At the HISS+SOC level, the Pb3Zn2S2Te3 (010) surface (Cm, No. 8) (slab thickness = 8.2 Å) shows a calculated band gap of 1.36 eV. At the PBEsol level, Ba3Sr3Mg3Zn2HgN3 (Pmmm, No. 47) shows a calculated band gap of 0.00 eV. At the PBEsol+DMFT level, the titanium diselenide (001) surface (Fd-3m, No. 227) (slab thickness = 5.0 Å) shows a calculated band gap of 0.64 eV. Experiment gives bulk TiSe2 (1T, normal state (1x1x1), P-3m1) a band gap of 0.07 eV (300 K, earlier equilibrium experiments). At the HSE06 level, ordered In0.6Ga0.4As0.4Sb0.6 (R3m, No. 160) shows a calculated band gap of 0.00 eV.